| formula | space group | theory | result | experiment |
|---|---|---|---|---|
| GePd8V2 | Immm, orthorhombic | r2SCAN meta-GGA | size of the Ge NMR quadrupolar coupling C_Q 36.0 MHz; highest NQR transition frequency for Ge 5.81 MHz | - |
| SrMgIrGe2 | I-4m2 | r2SCAN meta-GGA | imaginary dielectric function ε_2 (interband only) at 3 eV 11; imaginary dielectric function ε_2 (interband only) at 5 eV 8.4 | - |
| K3Mg2Cl6F | I4/mmm | r2SCAN+rVV10 | effective mass of conduction electrons within the a–b plane 0.42 mₑ; c-axis electron effective mass 0.50 mₑ | - |
| C14H18BrNO4S | P21 | HSE06 hybrid DFT | computed min. direct gap 5.25 eV; computed E_g^SOC 5.22 eV | - |
| F5InZr | P2_1/c, monoclinic | r2SCAN meta-GGA | shortest Zr–F bond length 2.02 Å; shortest In–F bond length 2.56 Å | - |
| BLa3N2O3 | Pnma, orthorhombic | r2SCAN meta-GGA | bulk modulus divided by modulus of rigidity 2.34; longitudinal elastic wave velocity (v_l) 5.70 km s⁻¹; transverse sound velocity 2.97 km s⁻¹; v_m 3.32 km s⁻¹; T_Debye 406 K; amorphous limit of the lattice thermal conductivity 1.1 W/mK | - |
| CeLiNi4 | F-43m, cubic | r2SCAN meta-GGA | Ce 5d PDOS at E_F (states/eV/Ce atom) 0.77; Ce 4f PDOS at E_F (states/eV/Ce atom) 1.36; Ni 3d PDOS at E_F (states/eV/Ni atom) 0.97 | - |
| HfO6RuSr2 | I4/m, tetragonal | r2SCAN meta-GGA | magnitude of the Ru spin magnetic moment with spin-orbit coupling 1.13 μ_B; total m_s (with SOC) 1.99 μB per formula unit | - |
| double perovskite LiO6OsSm2 | - | r2SCAN shifted to the HSE06 gap | refractive index n (λ → ∞) 2.20; high-frequency dielectric constant 4.86; n(589 nm) 2.32; optical birefringence (λ → ∞) 0.094; double refraction for 589 nm light 0.148; direct optical absorption onset E_onset at 1 μm⁻¹ 2.69 eV | - |
| Pd3Te2 | R32, rhombohedral | r2SCAN meta-GGA | mean net atomic charge of Pd from Bader analysis -0.14 e; mean net atomic charge of Te from Bader analysis 0.22 e | - |
| CuGe3La3 | Imm2, orthorhombic | r2SCAN meta-GGA | largest sphere-integrated spin magnetisation 0.20 μ_B | - |
| RhPd2Zn5 | I4/mmm | r2SCAN meta-GGA | average atomic basin volume of rhodium from Bader analysis 18.1 Å³; average atomic basin volume of palladium from Bader analysis 16.1 Å³; average atomic basin volume of zinc from Bader analysis 12.0 Å³ | - |
| SSe3Sn4 | Pmn2_1, orthorhombic | r2SCAN+rVV10 | computed band gap E_g 0.49 eV | SSe3Sn4 (alloy, Pnma): band gap 0.99 eV (77 K) |
| Bi12CaRh4 | Im-3, cubic | r2SCAN+rVV10 | K_0 81 GPa | - |
| TmCu4Al8 | I4/mmm | r2SCAN meta-GGA | L* 85; color coordinate a* 0.00; b* coordinate in CIELAB colour space -1; CIE 1976 a,b chroma 1 | - |
| Cl8Na2PbTc | P2/m, monoclinic | r2SCAN+rVV10 | electron effective mass at 19° from [101] 22 mₑ; electron effective mass at 21° from [10−1] 33 mₑ | - |
| La2S3 | I-42d, tetragonal | r2SCAN+rVV10 | average atomic basin volume of lanthanum from Bader analysis 20.4 Å³; average atomic basin volume of sulfur from Bader analysis 27.8 Å³ | - |
| Ag3Al5Ca2 | Ibam, orthorhombic | r2SCAN meta-GGA | real part of the dielectric function at 633 nm -7.8; imaginary part of the dielectric constant at a wavelength of 633 nm 12 | - |
| RbCaP3O9 | P-6c2 | r2SCAN meta-GGA | average atomic basin volume of rubidium from Bader analysis 27.5 Å³; average atomic basin volume of calcium from Bader analysis 11.9 Å³; average atomic basin volume of phosphorus from Bader analysis 2.9 Å³; average atomic basin volume of oxygen from Bader analysis 18.0 Å³ | - |
| GdAgTl | P-6m2 | r2SCAN meta-GGA | magnetization 1.21 T; Fermi-level spin polarization 44 % | - |
| YAuSb2 | P4/nmm | r2SCAN meta-GGA | free-carrier plasma energy without interband screening 4.80 eV; smallest principal Drude plasma energy ħω_p 2.68 eV; lowest plasmon energy 14.24 eV; solar absorptance of an opaque sample 41 %; daylight transmission at 10 nm thickness 18 %; width of the hyperbolic region 0.05 eV | - |
| CaP4Sr2 | Fdd2, orthorhombic | r2SCAN+rVV10 | modulus of rigidity (G) 29.7 GPa; E-modulus 74.2 GPa; Poisson's ratio 0.25; calculated density 3.27 g/cm³; inverse volume compressibility 49.1 GPa; elastic anisotropy (universal index) 0.14 | - |
| B10CrLa2 | Pbam, orthorhombic | r2SCAN meta-GGA | N(E_F) 0.16 per eV per atom | - |
| Ba5PtSe4 | I4/mmm, tetragonal | r2SCAN+rVV10 | elastic stiffness C11 69.4 GPa; elastic stiffness C12 39.6 GPa; elastic stiffness C13 13.7 GPa; elastic stiffness C33 95.0 GPa; elastic stiffness C44 15.4 GPa; elastic stiffness C66 40.7 GPa | - |
| Ga5La2Pd5 | Pmmm, orthorhombic | r2SCAN meta-GGA | R(450 nm) 45 %; R(550 nm) 52 %; R(633 nm) 53 %; R(650 nm) 55 % | - |
| Au3CsRb2 | P4/mmm, tetragonal | r2SCAN meta-GGA | cesium electric field gradient (V_zz) -2.09 ×10²¹ V/m²; asymmetry parameter of the electric field gradient at Cs 0.00; size of the Cs NMR quadrupolar coupling C_Q 0.174 MHz; highest NQR transition frequency for Cs 0.037 MHz; rubidium electric field gradient (V_zz) 0.67 ×10²¹ V/m²; asymmetry parameter of the electric field gradient at Rb 0.00 | - |
| As2Cs3LaO8 | P-3m1, trigonal | r2SCAN meta-GGA | ΔE(VB1–VB2) 0.00 eV | - |
| Rb2CaVCl6 | Fm-3m | r2SCAN+U+rVV10 | heat of formation -2.23 eV atom⁻¹ | - |
| Rh2Cd5 | Pbam | r2SCAN meta-GGA | Rh 4d PDOS at E_F (states/eV/Rh atom) 0.61; Cd 4d PDOS at E_F (states/eV/Cd atom) 0.007 | - |
| C15H5NO9Ru3S | P-1, triclinic | r2SCAN+rVV10 | nitrogen electric field gradient (V_zz) 2.47 ×10²¹ V/m²; asymmetry parameter of the electric field gradient at N 0.83; size of the N NMR quadrupolar coupling C_Q 1.22 MHz; highest NQR transition frequency for N 1.17 MHz; sulfur electric field gradient (V_zz) -8.14 ×10²¹ V/m²; asymmetry parameter of the electric field gradient at S 0.54 | - |
| Ca2NPSr | P4/mmm, tetragonal | r2SCAN meta-GGA | m_h* (ab plane) 0.67 mₑ; hole effective mass along [001] 0.18 mₑ | - |
| SrZn13 | Fm-3c, cubic | r2SCAN meta-GGA | cell volume per atom 15.8 Å³ per atom | volume 16.37 Å³/atom (diffraction) |